Simulation summary

- ScTaReZn (space group F-43m): GGA-PBEsol density of states within about 0.4 eV of the Fermi energy 0.600 states/eV per atom
- Zn3SSe2 (space group P3m1): PBE+D3(BJ) calculated VBM–CBM gap 1.36 eV
- B1 LiCl(001) slab, film 10.2 angstroms in thickness: LDA ionization potential (IP) 7.48 eV
- WSSe (space group R3m), nanosheet, 2-layer-thick film: PBE0@PBE (remark: doubtful) electron affinity 3.98 eV
- CdMgZnO3 (space group P1): mBJ calculated VBM–CBM gap 2.79 eV
- Al3GaO6 (space group R3), substitutional cadmium on the gallium site (Cd_Ga), site fraction 1/4: r²SCAN0 calculated widest DOS gap near the Fermi level E_F 6.103 eV, calculated energy separation between the highest filled and lowest empty states 0.000 eV, total spin magnetic moment of the cell 1 μB, max. atomic spin moment m_s 0.142 μB [measured: Al3GaO6 (alloy, R-3c): band gap 7.88 eV (film, XPS energy-loss onset)]
- In2GaSe3 (space group Cm): PBE+D3 m_e* 0.08 m₀
- body-centered cubic Mo(110) slab, film 11.2 angstroms in thickness: GGA-PBE density of states within about 0.2 eV of the Fermi energy 0.844 states/eV per atom
- Sc4AlInN6 (space group C2/m): r²SCAN Al–neighbour distance averaged over the 6 closest atoms 2.144 Å, In–neighbour distance averaged over the 6 closest atoms 2.308 Å
- HgSiN2 (space group R3m), neutral mercury monovacancy (V_Hg), 28-atom host supercell: GGA-PBEsol mean radial shift ⟨Δr⟩ of the defect's first neighbours (negative if inward) -0.131 Å, maximum host-atom displacement 0.267 Å
- BaScGeSi, slab model of the (010) surface, approximately 8 Å thick, indexed in the unit cell of the ordered structure: revPBE density of states within about 0.2 eV of the Fermi energy 0.902 states/eV per atom
- Cd3AuP6 (space group P-1): GGA-PBEsol formation energy per atom 0.03 eV per atom